First-principles data

r2SCAN run on Cu3AsS2 (Imm2) finished: magnetic moment = 0.00 μB per atom
r2SCAN run on Hf2Ni (I4/mcm), (321) surface, no spin finished: surface energy = 2.16 J/m²
r2SCAN run on LaO(O2) (Cmcm, No. 63) finished: density = 5.76 g/cm³, energy above competing phases = 59 meV/atom, cohesive energy = 5.42 eV/atom
r²SCAN+rVV10 run on Rb2ZnSnTe4 (C2/c) finished: bulk modulus = 19 GPa
r2SCAN run on Ca2ScN2 (P-3m1, No. 164), spin-orbit: if heavy finished: resistivity at 300 K of a square wire 8 nm wide in r2SCAN, with any correction for spin-orbit coupling = 24.0 μΩ cm
r2SCAN run on Pt2AuO6 (P4_2/mnm, No. 136) finished: volume = 11.2 Å³ per atom
r2SCAN run on Co2Ni13(11-3) slab (P-1, No. 2) finished: work function = 4.92 eV
r2SCAN run on K6MgBr6Cl2 (Fm-3m, No. 225) finished: density = 2.53 g/cm³, energy above competing phases = 34 meV/atom, cohesive energy = 3.15 eV/atom
r2SCAN run on CaPr2ErZn2 (P4/mmm, No. 123) finished: volume = 28.8 Å³ per atom
PBEsol run on ScHfB4(100) slab (C2/m, No. 12) finished: surface energy = 3.04 J/m²
r2SCAN run on NaVMo2Se6 (P6_3/mcm, No. 193) finished: magnetic moment = 0.00 μB per atom
ensemble Monte Carlo (on r²SCAN's valleys corrected by HSE06, with an input set by hand) run on beta-Si3N4, bands: hse06, direction: fastest, kelvin: 600, field: 100, length: 50, height: 1.4 (remark: with an input chosen by hand) finished: maximum drift velocity of electrons at 600 K = 2.56 10⁷ cm/s, field at which electrons reach 90% of their maximum velocity at 600 K = 560 kV/cm, field at the electrons' peak velocity at 600 K = 780 kV/cm, fall of the electrons' velocity between the field of its maximum and twice that field at 600 K = 26 %, drift velocity of electrons at 100 kV/cm and 600 K = 0.77 10⁷ cm/s, mean energy of electrons at 100 kV/cm and 600 K = 0.086 eV
HSEsol run on CuSbTe2 (P3m1, No. 156) finished: magnetic moment = 0.00 μB per atom
r2SCAN run on ordered LiGe0.5Si0.5ON (Pmn2_1, No. 31) finished: electron effective mass = 0.44 electron masses
r²SCAN+rVV10 run on Pb2Ge3Te5(11-20) slab (R3m, No. 160) finished: surface energy = 0.44 J/m²
r²SCAN+rVV10 run on Ag2MgGeTe4(01-12) slab (R-3m, No. 166) finished: surface energy = 0.45 J/m²
r2SCAN run on Bi2O2(TeO3) (P1) finished: electronic permittivity = 5.23
Boltzmann equation in PET-MAD, on a structure that the potential relaxed and DFT didn't run on CuCoO2 (P6_3/mmc, No. 194), temperature: 300 finished: mean lattice thermal conductivity at 300 K by the Boltzmann equation in a learned potential = 98.48 W/(m K), lattice thermal conductivity in its best direction at 300 K by the Boltzmann equation in a learned potential = 102.72 W/(m K), lattice thermal conductivity in its worst direction at 300 K by the Boltzmann equation in a learned potential = 89.99 W/(m K), ratio of the best direction's lattice thermal conductivity to the worst's at 300 K by the Boltzmann equation in a learned potential = 1.14, mean lattice thermal conductivity with one isotope of each element at 300 K by the Boltzmann equation in a learned potential = 101.61 W/(m K), mean width of the phonons, as a share of their frequency, at 300 K by the Boltzmann equation in a learned potential = 2.10 %
r²SCAN+rVV10 run on molybdenite (MoS2) (P6_3/mmc, No. 194), temperature: 300 finished: share of the heat-carrying phonons' scattering that is by four-phonon collisions at 300 K by the Boltzmann equation in r2SCAN = 2.0 %, free path beyond which half of the heat is carried at 300 K by the Boltzmann equation in r2SCAN = 159.0 nm
r2SCAN run on Sr7Al6HfO18 (R-3, No. 148) finished: energy above competing phases = 57 meV/atom
Boltzmann equation in r²SCAN run on alpha-SrCN2 (Pnma) finished: share of the lattice thermal conductivity that is tunnelling between modes at 300 K by the Boltzmann equation in r2SCAN = 4.21 %, ratio of the best direction's lattice thermal conductivity to the worst's at 300 K by the Boltzmann equation in r2SCAN = 1.94, lattice thermal conductivity in r2SCAN at 300 K in the worst direction = 3.20 W/(m K), mean width of the phonons, as a share of their frequency, at 300 K by the Boltzmann equation in r2SCAN = 2.24 %, mean lattice thermal conductivity at 300 K by the Boltzmann equation in r2SCAN = 4.58 W/(m K)
HSE06 run on KTl2La3Se6 (P-3m1, No. 164) finished: calculated least direct gap = 2.92 eV
r2SCAN run on In6WO12 (R-3) finished: calculated band gap = 2.71 eV
r2SCAN run on Nb3MoB8(20-21) slab (P6/mmm, No. 191) finished: surface energy = 1.72 J/m²
r2SCAN run on Cr3Ga(331) slab (Fm-3m, No. 225) finished: work function = 4.34 eV
PBEsol run on CsTl2CuTiTe4 (P2_12_12_1, No. 19) finished: shear modulus = 9 GPa, Young's modulus = 23 GPa
r2SCAN run on CaRhIr (Cmcm), (010) surface finished: work function = 2.93 eV
r2SCAN run on PdPo7O16 (P1, No. 1) finished: bulk modulus = 106 GPa
r2SCAN run on ScCuSn (F-43m), (111) surface finished: surface energy = 1.57 J/m²
AMSET without the carriers' screening of phonons (r²SCAN's bands fitted to HSE06's, with spin-orbit coupling) run on ordered SiTe0.5S0.5 (Cc, No. 9), temperature: 900, bands: hse06, carriers: holes, doping: 19 finished: Seebeck coefficient with 10¹⁹ holes per cm³ at 900 K by AMSET = 465 μV/K, peak power factor with holes at 900 K by AMSET = 12.4 μW/(cm K²), peak power factor with holes at 900 K by AMSET along the best axis = 28.7 μW/(cm K²), ratio of the best axis's peak power factor with holes at 900 K by AMSET to the worst axis's at that doping = 12.4, peak figure of merit with holes at 900 K for an assumed lattice = 0.74
r2SCAN run on K3BiTe3 (P2_13, No. 198) finished: volume = 40.6 Å³ per atom; vs measured: volume = 39.82 Å³/atom (diffraction)
r2SCAN run on beta-LiAl, spin-orbit: if heavy finished: logarithmic mean energy of the phonons that couple = 21.7 meV, product of λ and the phonons' mean square energy in r2SCAN, with any correction for spin-orbit coupling = 180 meV²